rev-vdW-DF2 run on VReS2Te2 [P-6m2], +0.75% isotropic strain within the (0001) plane finished: volume = 20.4 Å³ per atom
PBEsol run on Cd2Hg6S5Se3 [P3m1] finished: volume = 26.6 Å³ per atom
LDA run on Si5Ge2Sn3 [R3m], at 3 GPa finished: volume = 22.6 Å³ per atom
PBEsol run on VMoB4 [P-6m2] finished: volume = 8.6 Å³ per atom
rev-vdW-DF2 run on SbBN2 [P-3m1], +3% uniaxial strain along [0001] finished: volume = 14.5 Å³ per atom
vdW-DF-C09 run on Ba2BiTaO6 [P21/c] finished: volume = 15.7 Å³ per atom
PBE run on SiGe [C2/c], at 2 GPa finished: volume = 21.6 Å³ per atom
r2SCAN run on hexagonal WC [P-6m2] finished: volume = 10.4 Å³ per atom [lab value: volume 10.38 Å³/atom (300 K, diffraction)]
r2SCAN run on MnFe [P-6m2] finished: volume = 10.1 Å³ per atom
PBE run on Ti [Fm-3m] finished: volume = 17.4 Å³ per atom [lab value: Ti (P63/mmc): volume 17.64 Å³/atom (diffraction)]
SCAN run on rutile-type calcium chloride, under an applied pressure of 6 GPa finished: volume = 24.9 Å³ per atom [lab value: CaCl2 (Pnnm) at ambient pressure: volume 28.09 Å³/atom (diffraction)]
PBE run on Zr4GeAlC2 [P-6m2] finished: volume = 17.0 Å³ per atom
MACE-MPA-0 (machine-learned potential) run on cubic Laves phase HfMo2 finished: volume = 17.9 Å³ per atom [lab value: volume 17.90 Å³/atom (diffraction)]
PET-OMat-S (machine-learned potential) run on In2PBi [R3m] finished: volume = 33.0 Å³ per atom
rigid-ion Morse (force field) run on BaSrO2 [P4/mmm], under an applied pressure of 12 GPa finished: volume = 16.6 Å³ per atom
r2SCAN run on germanium monotelluride (GeTe) [P63mc] finished: volume = 34.5 Å³ per atom [lab value: GeTe (Fm-3m): volume 26.81 Å³/atom (diffraction)]